DFT results

With r²SCAN, we obtain for YBC in #58 a volume per atom of 14.2 A^3/atom.
Calculations on the Li-Hg compound LiHg4 in #229 with r²SCAN yield a volume per atom of 24.9 A^3/atom.
Calculations on scandium oxide hydroxide in #160 with r²SCAN yield a volume per atom of 10.6 A^3/atom.
With r²SCAN, we obtain for the Y-Cu-Au-In compound Y3Cu2AuIn3 in #189 a volume per atom of 21.8 A^3/atom.
With r²SCAN+rVV10, we obtain for lead niobium sulfide (PbNb6S8) in #147 a volume per atom of 18.1 A^3/atom.
With r²SCAN, we obtain for magnesium zinc silicide (MgZnSi) in #186 a volume per atom of 16.9 A^3/atom.
Experiment gives Tl2TeO3 (Pban) a volume of 20.07 Å³/atom (diffraction). Calculations on Tl2TeO3 in C2 with optB86b-vdW yield a volume per atom of 21.8 A^3/atom.
With r²SCAN+rVV10, we obtain for calcium magnesium nitride (Ca2MgN) in #166 a volume per atom of 23.7 A^3/atom.
With r²SCAN, we obtain for Tc3Zr3Si2B in #189 a volume per atom of 15.2 A^3/atom.
Calculations on RbSiH3 in R3m with r²SCAN+rVV10 yield a volume per atom of 20.0 A^3/atom.
Calculations on molybdenum ruthenium phosphide (Mo3RuP2) in #26 with r²SCAN yield a volume per atom of 14.0 A^3/atom.
With r²SCAN+rVV10, we obtain for Rb3Tl5 in C2/c a volume per atom of 38.7 A^3/atom.
With r²SCAN+rVV10, we obtain for Tl5HP2O7 in #1 a volume per atom of 18.7 A^3/atom.
With r²SCAN, we obtain for thallium rhodium telluride (TlRh3Te2) in #191 a volume per atom of 20.7 A^3/atom.
Calculations on PdAg2S in Cmcm with r²SCAN yield a volume per atom of 17.4 A^3/atom.
Calculations on the Na-Pb-Sn compound NaPb6Sn in #123 with r²SCAN+rVV10 yield a volume per atom of 29.2 A^3/atom.
Calculations on (NH4)3Si4H8Cl3 in P2 with r²SCAN+rVV10 yield a volume per atom of 11.0 A^3/atom.
Calculations on SiICl in #11 with HSE06+D3 yield a volume per atom of 31.6 A^3/atom.
With r²SCAN, we obtain for sulvanite-type copper tantalum sulfide in #215 a volume per atom of 20.7 A^3/atom.
Calculations on pyrite-type CdS2 in Pa-3 with HSE06 yield a volume per atom of 21.4 A^3/atom.
Calculations on KC2O3F3 in #8 with r²SCAN yield a volume per atom of 14.2 A^3/atom.
Calculations on lanthanum palladium hydride (LaPd2H2) in #191 with r²SCAN yield a volume per atom of 14.1 A^3/atom.
Calculations on molybdenum aluminum silicide (Mo2AlSi3) in #5 with r²SCAN yield a volume per atom of 13.8 A^3/atom.
With r²SCAN, we obtain for AuSbTe in #15 a volume per atom of 28.4 A^3/atom.